Calculated properties

## InZnKSe3 in Cmcm, No. 63
r²SCAN results
E_f: -1.0 eV per atom

## monoclinic NbTe2 in C2/m, No. 12
r²SCAN results
volume: 28 Å³/atom
experimental value: volume = 26.20 Å³/atom (diffraction)

## Rh3GdB2 in P6/mmm, No. 191
r2SCAN+rVV10 results
bulk modulus B_0: 225 GPa

## (100)-oriented In5CuRh6 surface in Cmmm, No. 65
r²SCAN results
γ_surf: 1.5 J/m2

## InNi2Sc2 in P4/mbm, No. 127
r²SCAN results
volume: 17 Å³/atom

## HfIn31Te16S32 in P1, No. 1
r2SCAN+rVV10 results
remark: the magnetic order is undecided
net magnetic moment μ: 0.0 μ_B/atom

## Pb16Zr15MoO48 in P1
r²SCAN results
calculated density: 7.96 g/cc
decomposition energy (negative if stable): 46 meV atom⁻¹
cohesive energy E_c: 6.05 eV per atom

## ErZnAsO in P4/nmm
HSE results
E_f: -2.0 eV per atom

## ZnAuPd6 in Fm-3m, No. 225
r²SCAN results
shear modulus μ: 49 GPa
Young's modulus (Y): 134 GPa

## ordered GeTe0.5Se0.5 in Pmc21, No. 26
r2SCAN+D4 results
net magnetic moment μ: 0.0 μ_B/atom

## CuBaSiTe3 in Pc, No. 7, start: r²SCAN
G0W0 from r2SCAN results
minimum direct G0W0 band gap (r2SCAN starting point): 2.39 eV
offset of the smallest direct gap above the band gap in G0W0 starting from r2SCAN: 0.09 eV

## (311)-oriented cubic AlKO2 surface
r²SCAN results
remark: perhaps lowered by a distortion
γ_surf: 1.1 J/m2

## chalcopyrite CuBS2, anion: S
HSE results
energy change on hydrolysis to give H2S: -1.04 eV per H₂O

## (010)-oriented MnCrB3 surface in Cmcm, No. 63
r²SCAN results
non-dissociative H2O adsorption energy with the r2SCAN functional: -0.49 eV

## NiAs-type TiSb
r²SCAN results
shear modulus μ: 47 GPa
Young's modulus (Y): 120 GPa

## CrCoO4 in Cmcm, No. 63
HSE results
E_f: -1.5 eV per atom

## (110)-oriented ReCrTa2 surface in Fm-3m, No. 225
r²SCAN results
E_vac − E_F: 4.8 eV

## Zr4CuO2 in Cmcm, (010) surface
r²SCAN results
E_vac − E_F: 3.3 eV

## (121)-oriented SnZnNa2Se4 surface in I-4, No. 82
r²SCAN results
γ_surf: 0.4 J/m2

## (10-10)-oriented GaNb4GeC2 surface in P-6m2, No. 187
r²SCAN results
γ_surf: 2.0 J/m2

## CdBaGeTe4 in Ama2, No. 40
r²SCAN results
shear modulus μ: 12 GPa
Young's modulus (Y): 30 GPa

## (-111)-oriented Ni7CoSi8 surface in P-1, No. 2
r²SCAN results
non-dissociative N2 adsorption energy with the r2SCAN functional: -0.64 eV

## Ti3GaN2 in P63/mmc, No. 194
GGA-PBEsol results
E_f: -1.5 eV per atom

## MoS7F48 in Im-3m
HSE results
calculated E_g: 5.8 eV

## (110)-oriented ZnTe surface in F-43m, No. 216
HSE06, as a correction to r2SCAN results
ionization energy of the lowest-energy surface (HSE06): 5.68 eV
E_vac − E_C (HSE06): 3.53 eV
experimental value: ionisation energy = 5.75 eV ((110) face); ZnTe (zincblende, F-43m): electron affinity = 3.53 eV

## Ag2HgSiSe3S in Pmn21
r2SCAN+rVV10 results
bulk modulus B_0: 52 GPa

## V2MgCuO7 in Cc, No. 9
r²SCAN results
bulk modulus B_0: 76 GPa

## Zr5As2Te4 in R-3m
vdW-DF3-opt2 results
calculated density: 7.01 g/cc
decomposition energy (negative if stable): 6 meV atom⁻¹
density of states at the Fermi energy: 0.29 per eV per atom

## (101)-oriented CoHfSi surface in Pnma, No. 62
r²SCAN results
γ_surf: 2.2 J/m2

## InCsTe in Cmcm, No. 63
r2SCAN+rVV10 results
E_f: -0.8 eV per atom

## W7Ta in R-3m, No. 166
r²SCAN results
volume: 16 Å³/atom

## AlZn2AsS2 in P3m1, No. 156
r²SCAN results
calculated density: 3.96 g/cc
decomposition energy (negative if stable): 12 meV atom⁻¹
cohesive energy E_c: 3.40 eV per atom